DFT results

[HSE06] LaFeCoAsN (space group Cmc2_1, orthorhombic) (remark: doubtful): calculated energy band gap = 0.00 eV
[r2SCAN] Ga-Sn-Bi compound Ga2Sn2Bi (space group I4/mmm, tetragonal), (100) face, 7.7 Å film: calculated energy band gap = 0.00 eV
[HSE06] ordered W0.5Mo0.5GeSi (space group Amm2, orthorhombic), (010) face, 6.9 Å film: calculated energy band gap = 0.00 eV
[r2SCAN] Zr2N2S (space group P-3m1, trigonal), (11-20) face, 3.6 Å film: calculated energy band gap = 1.15 eV; vs measured: Zr2N2S (P63/mmc): optical gap 2.9 eV (film, nanostructure, 99 nm, ellipsometry)